C12H24Br2N6S3Zn (R3): theory against experiment

Volume
- calculated, r2SCAN+rVV10: 10.75 Å³/atom
- lab: 11.27 Å³/atom (296 K, diffraction)